Calculated properties

A neutral Al vacancy (5-fold site) in Al2O3 in R3m (35-atom cell) was studied in DFT-PBEsol, where its total magnetization of the cell equals 2.926 μ_B and its maximum local spin moment equals 0.372 μ_B.
N substituting for O (site 2 of 3) in Zr3GeO8 in Cmmm (1 in 16) was studied in HSE06@PBE, where its calculated gap between the highest occupied and lowest unoccupied levels equals 2.508 eV, its total magnetization of the cell equals 1 μ_B and its maximum local spin moment equals 0.283 μ_B.
chalcopyrite CuAlSe2 in I-42d was studied in DFT (r2SCAN), where its atomic volume equals 21.6 Å³/atom. In experiments on it, the volume is 21.54 Å³/atom (diffraction).
The (001) surface of epsilon-FeSi-type NiSi (4.5 Å thick film) was studied in DFT-PBEsol, where its surface energy per unit area equals 1.19 J m⁻².
B2NP in R3m was studied in SevenNet-0 (machine-learned potential), where its bulk modulus B_0 equals 249 GPa.
A neutral Nb vacancy in Li2TaNbO6 in R3 (40-atom cell) was studied in rVV10, where its total magnetization of the cell equals 5 μ_B and its maximum local spin moment equals 0.797 μ_B.
Within DFT (r2SCAN), the (001) surface of Ti2ZrN3 in Immm (18.4 Å thick film) is found to have a workfunction of 3.22 eV.
A substitutional N impurity at the B site in Ni2B in I4/mcm (on 1 of 8 sublattice sites) was studied in DFT (r2SCAN), where its lattice constant a equals 4.905 Å, its lattice parameter c equals 4.280 Å, its ⟨d_NN⟩ (dopant site, 10-fold coordination) equals 2.153 Å and its change in average atomic volume equals 0.619 %.
The (11-20) surface of AlGaN2 in P3m1 (9.4 Å thick film) was studied in rev-vdW-DF2, where its electron affinity (EA) equals 3.77 eV.
Within DFT-PBEsol, Ti substituting for Ta in ScTaO4 in I41md (1 in 6) is found to have an energy of substitution of 2.04 eV.
Within PET-OMat-S (machine-learned potential), Mn in Fm-3m is found to have an atomic volume of 11.2 Å³/atom. As measured, Mn (I-43m) has a volume of 12.21 Å³/atom (298 K, diffraction).
The (10-10) surface of AlGaInAs3 in P6_3mc (10.6 Å thick film) was studied in DFT (r2SCAN), where its electron affinity (EA) equals 3.91 eV.